DFT results

Within HSE06+D3(BJ), CuYTe2 [R3m] (remark: without LO-TO splitting) is found to have a highest zone-center phonon of 237 cm-1.
NaSbSe3 [C2/m] was studied in PET-OMat-S (machine-learned potential), where its formation energy equals -0.4 eV/atom.
Within r2SCAN+D3(BJ), Sb$_4$O$_2$S$_2$TeSe [Cm] is found to have a formation energy of -0.7 eV/atom.
Within DFT (LDA), LiNbOsSn [F$\bar{4}$3m] is found to have a volume of 15 Å³/atom.
Within LAK, MgZn2O3 [I4/mmm] is found to have a calculated smallest direct gap of 3.501 eV. Experimentally, MgZn2O3 (alloy, P63mc) has a band gap of 3.99 eV (film, optical transmission).
Within r2SCAN+D3(BJ)-ATM+SOC, BaScSiF [P4/nmm] is found to have a calculated band gap of 0.9 eV.
Within DFT-r2SCAN, Rb$_2$PdF$_3$Cl [Amm2] is found to have a lowest optical phonon at the zone centre (negative if imaginary) of 69.14 cm⁻¹, a mean electronic relative permittivity of 2.430 and a long-wavelength refractive index (mean over directions) of 1.559.
Ba$_3$SeTe$_2$ [Immm] was studied in DFT-PBEsol, where its hole mass (harmonic mean over directions) equals 0.400 m_e, its shear modulus (Hill average) equals 19.23 GPa, its Young's modulus (Hill average) equals 48.60 GPa, its Poisson's ratio (Hill average) equals 0.264 and its longitudinal speed of sound in a polycrystal equals 3.386 km/s.
Within DFT-r2SCAN, ScZrN [P$\bar{6}$m2] is found to have a resistivity from phonons at 300 K (in the basal plane) of 33.61 μΩ cm, a resistivity from phonons at 300 K (along c) of 138.0 μΩ cm, an electron-phonon coupling constant λ of 0.298 and an electrons' mean free path at 300 K of 10.56 nm.
Ni$_4$PdPt$_3$ [I4/mmm] was studied in DFT-PBEsol, where its volume equals 13 Å³/atom.
Within WC, 2H delafossite AgAlO$_2$ (+2% uniaxial strain along [0001]) is found to have a calculated smallest direct gap of 2.145 eV.
Within GFN1-xTB (tight binding), ordered Si$_{0.5}$Sn$_{0.5}$ [Amm2] (remark: without LO-TO splitting) is found to have a highest zone-center phonon of 447 cm-1.
InSc$_2$Zr [P4/mmm] was studied in WC, where its formation energy equals -0.3 eV/atom.
Within DFT (LDA), Ga$_2$AlPSb$_2$ [I$\bar{4}$m2] (remark: without LO-TO splitting) is found to have a highest zone-center phonon of 295 cm-1.
Within DFT-PBEsol, NaAlI$_4$ [I$\bar{4}$] is found to have a shear modulus (Hill average) of 0.81 GPa, a Young's modulus (Hill average) of 2.29 GPa, an elastic constant C11 of 5.43 GPa, an elastic constant C12 of 3.48 GPa and an elastic constant C13 of 4.80 GPa.
Within DFT (LDA), ordered AgBTe$_{1.5}$Se$_{0.5}$ [C2] is found to have a calculated band gap of 0.9 eV.